Simulation summary

With DFT (PBEsol), we obtain for Au_Mg (site 2 of 2) in HT-clinoenstatite MgSiO3 (1 in 8) a calculated widest gap in the density of states around E_F of 2.120 eV and a calculated energy of the lowest unoccupied state relative to the highest occupied state of 0.512 eV. Experimentally, undoped MgSiO3 (enstatite, Pbca) has a band gap of 8.8 eV (300 K, normal-incidence specular reflectance).
Calculations on V_O⁰ (next to 1 Al and 2 Ga) in monoclinic Al2Ga2GeO8 (C2/m, monoclinic) (39-atom cell) with HSE06@PBE yield a calculated widest gap in the density of states around E_F of 4.686 eV and a calculated energy of the lowest unoccupied state relative to the highest occupied state of 4.686 eV.
Calculations on orthorhombic ordered W0.25Mo0.75S2 (Pmm2, orthorhombic) with HSE03 yield a calculated widest gap in the density of states around E_F of 1.269 eV and a calculated energy of the lowest unoccupied state relative to the highest occupied state of 1.269 eV.
Calculations on a neutral Te vacancy (3-fold site) in a sheet of Bi4Te3Se3 (20-atom cell) with RPBE+D3 yield a calculated widest gap in the density of states around E_F of 0.512 eV and a calculated energy of the lowest unoccupied state relative to the highest occupied state of 0.512 eV.
Calculations on Te_S⁰ in a sheet of Ga6Te3SeS2 (36-atom cell) with hybrid DFT (HSE06) yield a calculated widest gap in the density of states around E_F of 2.006 eV and a calculated energy of the lowest unoccupied state relative to the highest occupied state of 2.006 eV.
With r²SCAN+rVV10, we obtain for V_Se⁰ (site 4 of 6) in monoclinic Sn2Ge2SSe3 (Pm, monoclinic) (32-atom cell) a calculated widest gap in the density of states around E_F of 0.734 eV and a calculated energy of the lowest unoccupied state relative to the highest occupied state of 0.734 eV.
Calculations on altaite (PbTe) with DFT (PBEsol) yield a calculated widest gap in the density of states around E_F of 0.611 eV and a calculated energy of the lowest unoccupied state relative to the highest occupied state of 0.611 eV. Measurements on it find a band gap of 0.31 eV (rock salt, 300 K).
Calculations on orthorhombic ordered W0.75Mo0.25S2 (Pmm2, orthorhombic) with r²SCAN+D3(BJ) yield a calculated widest gap in the density of states around E_F of 1.024 eV and a calculated energy of the lowest unoccupied state relative to the highest occupied state of 1.024 eV. In the lab, W0.75Mo0.25S2 (alloy, P63/mmc) shows a band gap of 2.27 eV (1 layer, 300 K, scanning tunnelling spectroscopy).
Calculations on Bi substituting for Se in a sheet of WSSe (25% Bi) with hybrid DFT (HSE06) yield a calculated widest gap in the density of states around E_F of 1.290 eV, a calculated energy of the lowest unoccupied state relative to the highest occupied state of 0.000 eV, a total spin magnetic moment of the cell of 0.999 Bohr magnetons and a maximum local spin moment of 0.216 Bohr magnetons.
With DFT (r2SCAN), we obtain for V_Nb⁰ in monoclinic NbYO4 (P2/c, monoclinic) (24-atom cell) a calculated widest gap in the density of states around E_F of 1.847 eV and a calculated energy of the lowest unoccupied state relative to the highest occupied state of 0.000 eV. As measured, undoped NbYO4 (C2/c) has a band gap of 4.1 eV.
Calculations on H_i⁰ in trigonal Al2GaAs3 (P3m1, trigonal) (24-atom cell) with DFT (PBEsol) yield a calculated widest gap in the density of states around E_F of 1.047 eV and a calculated energy of the lowest unoccupied state relative to the highest occupied state of 0.000 eV.
Calculations on C_N (site 2 of 6) in monoclinic ordered In0.5Sc0.5N (Cm, monoclinic) (1 in 18) with B3LYP (remark: doubtful) yield a calculated widest gap in the density of states around E_F of 1.866 eV.